HSE06@PBE gives the (11$\bar{2}$0) surface of ordered Mg$_{0.5}$Zn$_{0.5}$Te [P3m1] (8.8 Å thin film) a calculated energy band gap of 3.07 eV.

In the lab, bulk Zr0.5Ti0.5O2 (alloy, Pbcn) shows a band gap of 3.65 eV (diffuse reflectance at room temperature). PBEsol predicts that the (001) surface of ordered Zr$_{0.5}$Ti$_{0.5}$O$_2$ [P2/c] (10.2 Å thin film) has a calculated energy band gap of 2.29 eV.

r2SCAN+rVV10 gives the (110) surface of cubic cesium hexafluoroaluminate [Fm$\bar{3}$m] (13.0 Å thin film) a calculated energy band gap of 5.86 eV.

PBE+D3 predicts that MgCdCl4 [C2/m] has a calculated energy band gap of 3.93 eV.

PBEsol gives SrAg$_2$Si$_2$ (strontium silver silicide) [I4/mmm] a calculated energy band gap of 0.00 eV.

LDA gives the (11$\bar{2}$0) surface of AlBN$_2$ [P3m1] (7.1 Å thin film) a calculated energy band gap of 2.41 eV.

As measured, MgSiO3 (enstatite, Pbca) has a band gap of 8.8 eV (300 K, normal-incidence specular reflectance). HSE06@PBE gives MgSiO3 [C2/m] a calculated energy band gap of 6.56 eV.

Experiment gives W0.5Mo0.5Se2 (monolayer, P63/mmc) an optical gap of 1.57 eV (monolayer, 300 K, photoluminescence). LDA gives a two-dimensional structure of ordered W$_{0.5}$Mo$_{0.5}$Se$_2$ [C2/m] (1-layer-thick film) a calculated energy band gap of 1.53 eV.

PBE0@PBE gives YOI [P4/nmm] a calculated energy band gap of 5.23 eV.

mBJ predicts that ordered AlAs$_{0.2}$P$_{0.8}$ [Cm] has a calculated energy band gap of 2.01 eV.

HSE06@PBE predicts that the (11$\bar{2}$0) surface of BeZn$_2$S$_2$Se [P3m1] (7.5 Å thin film) has a calculated energy band gap of 3.67 eV.

MS2 predicts that a slab cut parallel to the (100) plane of CoNi$_3$Si$_4$ (cobalt nickel silicide) (thickness ≈ 8 Å, indices referred to the ordered cell, Sn substituted for the outermost Si) has a calculated energy band gap of 0.00 eV.

Experiment gives Bi2OS2 (P4/nmm) an optical gap of 0.99 eV (from a Tauc plot that assumes a direct transition, at an unstated temperature, by diffuse reflectance, on a powder). optB86b-vdW predicts that Bi$_2$OS$_2$ [P4/nmm] (remark: doubtful: the k-points may have missed a band edge, or a crossing of bands) has a calculated energy band gap of 0.98 eV.

HSE06@PBE predicts that a two-dimensional structure of ordered MgCl$_{0.5}$Br$_{1.5}$ [P2/m] (2-layer slab) has a calculated energy band gap of 5.96 eV.

When bulk Ag2SO4 (orthorhombic, Fddd) is measured, the band gap is 3.86 eV (powder, 300 K, UV-vis-NIR diffuse reflectance). HSE06@PBE gives the (001) surface of orthorhombic silver sulfate (15.3 Å thin film) a calculated energy band gap of 2.92 eV.

As measured, Hf0.5Ti0.5O2 (orthorhombic, Pbcn) has an optical gap of 3.42 eV (film, as deposited, indirect allowed transition, XPS Hf:Ti 0.48:0.52, optical absorption). PBE gives ordered Hf$_{0.5}$Ti$_{0.5}$O$_2$ [Pmn2$_1$] a calculated energy band gap of 3.34 eV.

HSE06@PBE gives the (11$\bar{2}$0) surface of YSeH [P$\bar{6}$m2] (5.7 Å thin film) a calculated energy band gap of 2.03 eV.

As measured, bulk Sb2Te3 (R-3m) has a band gap of 0.28 eV. HSE06 predicts that a two-dimensional structure of antimony telluride [R$\bar{3}$m] (3-layer slab) has a calculated energy band gap of 0.43 eV.

vdW-DF-cx predicts that ordered TiGe$_{0.5}$Si$_{1.5}$ [C2] has a calculated energy band gap of 0.00 eV.

PBEsol predicts that the (100) surface of InScO$_3$ (indium scandium oxide) [C2/m] (23.0 Å thin film) has a calculated energy band gap of 2.08 eV.

PBEsol predicts that the (100) surface of KLaHf2O6 [I-42m] (8.5 Å film) has a calculated energy band gap of 3.62 eV.

HSE03 predicts that Ru$_2$Ni$_2$SnGeSi$_2$ [Pm] (remark: doubtful: the step to a band edge, which was taken from another method's bands, may not hold here) has a calculated energy band gap of 0.00 eV.

r2SCAN+rVV10 predicts that the (11$\bar{2}$0) surface of In$_2$SiS [R3m] (4.3 Å thin film) has a calculated energy band gap of 1.73 eV.

revPBE gives the (010) surface of ordered Hf$_{0.5}$Ti$_{0.5}$Si [Pmc2$_1$] (5.1 Å thin film) a calculated energy band gap of 0.00 eV.